Calculated properties

In6P3As2Sb (Pmm2, no. 25) by r2SCAN (remark: without LO-TO splitting) → maximum zone-center phonon frequency (no LO-TO splitting) 314 cm⁻¹
Mn2SiSe4 (Cmmm, no. 65) by optB86b-vdW+SOC → net spin moment 0.00 μB per atom
NaTlSe2S (Cm, no. 8) by HSE06 → electron effective mass 0.34 m₀
La3O4At (P4/mmm, no. 123) by SG4 → ε(0) 17.8
delafossite CuGaO2 (R-3m, no. 166) by PET-OMAD-S (machine-learned potential) → volume per atom 10.9 Å³/atom; vs measured: volume = 11.32 Å³/atom (diffraction)
In2AlP3 (C2221, no. 20) by r2SCAN → unit-cell parameter a 5.763 angstrom, lattice parameter b 17.24 angstrom, c-axis lattice parameter 5.756 angstrom, mass density 4.059 g cm⁻³, mean NN distance 2.436 angstrom
In4P3N (R3m, no. 160) by r2SCAN → formation energy from the elements -0.17 eV per atom
SrCaCl4 (P4/mmm, no. 123), superlattice with a 1 + 1 repeat by r2SCAN → formation energy from the elements -2.76 eV per atom